Task: estimate the PET-OMat-S (machine-learned potential) result for In₅B₂N₇ [R3m].
Answer: E_f 0.20 eV atom⁻¹

Q: What does MACE-MPA-0 (machine-learned potential) give for NiSc [Pm3̄m] ((001) in-plane biaxial strain of +3%)?
A: The volume per atom is 16.6 Å³/atom.
Measurements on unstrained NiSc (Pm-3m) find a volume of 15.94 Å³/atom (diffraction).

Q: What does LDA give for ordered Mn₃Al₀.₅Ga₀.₅C [Fm3̄m] (ε_[111] = +1.6%, uniaxial)?
A: The average DOS within approximately ±0.2 eV of the Fermi level is 0.813 states/eV per atom, the electron spin polarization in an energy window around EF is -31.04 % and the largest atomic spin magnetic moment is 1.205 μB.

Task: estimate the PBEsol result for cinnabar CdTe [P3121].
Answer: lowest q = 0 optical phonon frequency ν_opt (minus sign if imaginary) 14.77 cm⁻¹